ScYAl2N4 [P4mm] / PBE / calculated minimum vertical band gap 0.228 eV
InCu2Sb [P-6m2] / r2SCAN / product of resistivity and electron mean free path in the ab plane 10.66 10⁻¹⁶ Ω m² / bulk resistivity × MFP, c direction 15.24 10⁻¹⁶ Ω m²
BaFe2P2 [I4/mmm] / PBEsol (remark: without LO-TO splitting) / highest Γ-point phonon frequency 432 cm-1
hcp Re, +2.4% biaxial strain in the (0001) plane / PBE (remark: doubtful) / average band velocity magnitude at E_F 4.356 10⁵ m/s
Na2Te [Fm-3m] / AM05 / mean atomic volume 32.4 A^3/atom [measured: volume 32.60 Å³/atom (diffraction)]
ScAuGe [P63mc], +1% biaxial strain in the (0001) plane / PET-OMAD-S (machine-learned potential) / mean atomic volume 18.4 A^3/atom [measured: unstrained ScAuGe (P63mc): volume 18.34 Å³/atom (diffraction)]
rock-salt BaS, +2.4% biaxial strain in the (001) plane, other dimensions held / PBE+D3(BJ) / softest optical mode frequency at q = 0 (negative if unstable) 123.7 cm-1
Hf3Ge [Pm-3n] / TPSS / near-Fermi-level density of states (DOS, window half-width ≈ 0.2 eV) 1.117 states/eV per atom
galena (PbS) [Fm-3m] / PBEsol / G_VRH 32.93 GPa / E_VRH 83.54 GPa / C11 148.6 GPa / C12 15.87 GPa / C44 19.75 GPa / highest phonon frequency at q = 0 for the cell used in the calculation 116.7 cm-1 [measured: shear modulus 31.9 GPa (galena, single crystal, 298 K), Young's modulus 71.5 GPa (galena), C11 126.1 GPa (rock salt, 300 K), C12 29.8 GPa (cubic), C44 24.8 GPa (cubic)]
Pt5InP [P4/mmm] / PET-OMAD-S (machine-learned potential) / C44 48.50 GPa / ν_H 0.372 / polycrystalline longitudinal elastic wave velocity v_l 4.187 km/s / isotropic aggregate V_S 1.891 km/s / θ_D^el 254.6 K
SiGe [P-6m2], -2.4% biaxial strain in the (10-10) plane / BLYP / mean atomic volume 22.6 A^3/atom
InAl2N3 [I-4m2], -3% biaxial strain in the (001) plane / HSE06@PBE / calculated energy gap 2.95 eV
PdCu2Sn [P-6m2] / PBEsol (remark: doubtful: the cell is unstable against strain in DFT) / C11 107.3 GPa / C12 150.2 GPa / C13 92.62 GPa / C33 167.6 GPa / C44 28.35 GPa
zinc-blende GaP [F-43m], at 1 GPa / PBEsol / lattice thermal conductivity (κ_xx + κ_yy + κ_zz)/3 at 300 K 108.8 W m⁻¹ K⁻¹ / average lattice thermal conductivity of the isotopically pure crystal at 300 K 122.7 W m⁻¹ K⁻¹ [measured: GaP (cubic, F-43m) at ambient pressure: thermal conductivity 0.77 W/(cm K) (300 K)]
gahnite (ZnAl2O4) / GLLB-SC / calculated minimum vertical band gap 6.734 eV
Hf2CN [R3m] / AM05 (remark: doubtful: it includes the strain energy of another functional's geometry) / ΔE_f -0.94 eV atom⁻¹
breithauptite (NiSb) [P63/mmc] / AM05 / θ_D^el 325.8 K
zinc-blende CdTe [F-43m], at 6 GPa / PBEsol (remark: doubtful) / one-third of the trace of the high-frequency dielectric tensor 8.776 / orientationally averaged refractive index in the long-wavelength limit 2.962 [measured: CdTe (F-43m): electronic permittivity 7.3 (single crystal, 293 K, polished on pitch, infrared reflectivity); CdTe (F-43m) at ambient pressure: refractive index 2.67 (below the gap)]
rock-salt NbC, +1.2% uniaxial strain along [110] / r2SCAN / mean atomic volume 11.3 A^3/atom [measured: unstrained NbC (Fm-3m): volume 11.16 Å³/atom (diffraction)]
ZrWC [P3m1], on the lattice of TiWC / PBEsol / product of resistivity and electron mean free path in the ab plane 10.01 10⁻¹⁶ Ω m² / bulk resistivity × MFP, c direction 13.30 10⁻¹⁶ Ω m²
HfWN2 [P-6m2] / PBEsol / bulk modulus B_0 321 GPa
rock-salt TiN [Fm-3m] / LDA / C44 177.9 GPa / ν_H 0.228 / polycrystalline longitudinal elastic wave velocity v_l 10.35 km/s / isotropic aggregate V_S 6.143 km/s / θ_D^el 970.4 K [measured: C44 163 GPa (cubic), Poisson's ratio 0.22 (ceramic), longitudinal speed of sound 9.4 km/s (Brillouin scattering), transverse speed of sound 5.72 km/s (Brillouin scattering), Debye temperature 636 K (B1, calorimetric, computed per mole of metal atoms only, low-temperature specific heat)]
w-BN [P63mc] / PBEsol on HSE06 bands with spin–orbit coupling / isotropically averaged electron mobility μ_e at 300 K 2228 cm2/V·s / electron mobility perpendicular to the c axis at 300 K 2051 cm2/V·s / electron mobility along the c axis at 300 K 2580 cm2/V·s / hole mobility μ_h at 300 K (averaged over directions) 460.5 cm2/V·s / basal-plane μ_p at 300 K 524.2 cm2/V·s / 300 K hole mobility along the crystallographic c axis 333.2 cm2/V·s [measured: BN (F-43m): electron mobility 825 cm²/(V s) (295 K, Hall mobility, Hall effect); BN (cubic, F-43m): electron mobility 200 cm²/(V s) (300 K), hole mobility 500 cm²/(V s) (300 K), hole mobility 500 cm²/(V s) (300 K, p-type, acceptor concentration 5e18 cm-3); BN (zincblende, F-43m): electron mobility 200 cm²/(V s) (n-type, highest achieved, donor density 6e16 cm-3)]
InAlPSb [P3m1] / PBE / near-Fermi-level density of states (DOS, window half-width ≈ 0.2 eV) 0.079 states/eV per atom